{"compound": "Na₂H₆PtO₆", "space_group": "P-3", "system": "Sr substitutional on Na (Sr(Na)), x_Sr = 25%", "method": "r2SCAN meta-GGA", "computed widest band gap in the vicinity of the Fermi level [eV]": 2.231, "computed energy separation between the highest filled and lowest empty states [eV]": 0.000}
{"compound": "monoclinic Y₂O₃", "system": "Pb substitutional on Y (Pb(Y)) (site 2 of 3), 1 out of 12", "method": "mBEEF", "total magnetization of the cell [Bohr magnetons]": 1, "largest single-site spin moment (m_max) [Bohr magnetons]": 0.280}
{"compound": "SnSrO₃", "space_group": "Cmcm", "experimental value": "SnSrO3 (Pnma): volume 13.13 Å³/atom (diffraction)", "method": "GGA-PBEsol", "volume [Å^3/atom]": 13.2}
{"compound": "Mn₂La₂CGe₂(010) surface", "space_group": "C2/m", "system": "6.1 Å thick layer", "method": "r2SCAN meta-GGA", "remark": "doubtful", "WF [eV]": 3.64}
{"compound": "Sn₂Pd₃Ca₂", "space_group": "R3m", "system": "neutral missing Ca atom (v(Ca)) (13-fold site), 28-atom supercell, referenced to the pure elements", "method": "vdW-DF-C09", "remark": "doubtful: it includes the strain energy of another functional's geometry", "E_f [eV]": 2.14}
{"compound": "Mo₂NbSi₆", "space_group": "C222", "system": "neutral Nb-on-Mo antisite defect (Nb(Mo)), 36-atom supercell, referenced to the pure elements", "method": "AM05", "remark": "doubtful: it includes the strain energy of another functional's geometry", "E_f [eV]": -0.31}
{"compound": "V2Ir3Zn", "space_group": "P4/mmm", "system": "Cu substituting for Zn, 1 in 4", "method": "MS0", "DOS within ~0.4 eV of E_F [states/eV per atom]": 0.816}
{"compound": "Al₃AuNi₄", "space_group": "P4/mmm", "method": "rMS-RPBEl", "DOS within ~0.4 eV of E_F [states/eV per atom]": 0.477}
{"compound": "Al₃IrMg₂", "space_group": "R-3m", "system": "neutral missing Ir atom (v(Ir)), 24-atom supercell", "method": "r²SCAN+SOC", "DOS within ~0.4 eV of E_F [states/eV per atom]": 0.320}
{"compound": "AuMg₂", "space_group": "Pnma", "system": "neutral missing Mg atom (v(Mg)) (site 2 of 2), 24-atom supercell", "method": "r2SCAN meta-GGA", "DOS within ~0.4 eV of E_F [states/eV per atom]": 0.323}
{"compound": "Zr₅ScN₆(010) surface", "space_group": "C2/m", "system": "9.6 Å thick layer", "method": "GGA-PBEsol", "DOS within ~0.2 eV of E_F [states/eV per atom]": 0.349}
{"compound": "Cu₃Gd₃Sb₄", "space_group": "I-43d", "system": "neutral Sb-on-Cu antisite defect (Sb(Cu)), 40-atom supercell, referenced to the pure elements", "method": "GGA-PBEsol", "remark": "doubtful", "E_f [eV]": 2.82}
{"compound": "ordered Sn₀.₂₅Ge₀.₇₅(100) surface", "space_group": "C2", "system": "slab thickness 10.4 Å, H-passivated", "method": "GGA-PBEsol", "VBM depth below vacuum [eV]": 4.37}
{"compound": "Ni₂Pt₂CoSi₄(11-20) surface", "space_group": "P3m1", "system": "7.8 Å thick layer", "method": "GGA-PBEsol", "WF [eV]": 5.04}
{"compound": "ZnCd₅S₆", "space_group": "R3", "system": "neutral missing Cd atom (v(Cd)) (site 3 of 3), 24-atom supercell", "method": "HSE06 hybrid DFT", "remark": "doubtful: the moment doesn't fit the electron count, so bands are partly filled on this k-mesh", "computed widest band gap in the vicinity of the Fermi level [eV]": 1.939, "computed energy separation between the highest filled and lowest empty states [eV]": 0.000, "total magnetization of the cell [Bohr magnetons]": 1.016, "largest single-site spin moment (m_max) [Bohr magnetons]": 0.273}
{"compound": "Ga₂Ge₂TeS", "space_group": "P2/m", "method": "rev-vdW-DF2", "remark": "doubtful: the cell and its end members may not have kept one structure", "energy relative to the composition-weighted average of GaGeTe and GaGeS in their R-3m forms [meV per atom]": 1.050}
{"compound": "SnHgS(010) surface", "space_group": "P2₁/m", "system": "9.9 Å thick layer", "method": "GGA-PBEsol", "surface energy γ [J m-2]": 0.32}
{"compound": "Al₃Ni₇(010) surface", "space_group": "C2/m", "system": "5.4 Å thick layer", "method": "WC", "WF [eV]": 4.54}
{"compound": "Pt₂TaZr₃Ge₄", "space_group": "Cm", "method": "SevenNet-0 (machine-learned potential)", "Hill shear modulus [GPa]": 21.46, "VRH Young's modulus [GPa]": 61.12, "maximum zone-centre phonon frequency ω_max of the modelled cell [cm^-1]": 263.8, "Hill-averaged Poisson ratio": 0.424, "v_L (polycrystal) [km s⁻¹]": 3.953, "isotropic aggregate V_S [km s⁻¹]": 1.434}
{"compound": "Pd7Ag6", "space_group": "R-3m", "system": "(10-11) surface, 13.3 Å film", "method": "r2SCAN meta-GGA", "⟨d_NN⟩ [Å]": 2.685, "distance between the top and bottom atomic planes of the slab [Å]": 12.62, "smallest interatomic separation [Å]": 2.583}
{"compound": "ZnBaOS(100) surface", "space_group": "Pca2₁", "system": "12.5 Å thick layer", "method": "r2SCAN meta-GGA", "surface energy γ [J m-2]": 0.42}
{"compound": "PtSSe", "space_group": "Cm", "method": "rVV10", "DOS within ~0.4 eV of E_F [states/eV per atom]": 0.217}
{"compound": "AgCs₂Cl₇", "space_group": "C2/m", "method": "r2SCAN meta-GGA", "cell length a [Å]": 13.05, "lattice constant b [Å]": 7.695, "c [Å]": 7.699}
{"compound": "Si₄CGe₃(100) surface", "space_group": "I-42m", "system": "7.9 Å thick layer", "method": "HSE06 hybrid DFT", "computed smallest direct gap [eV]": 0.399}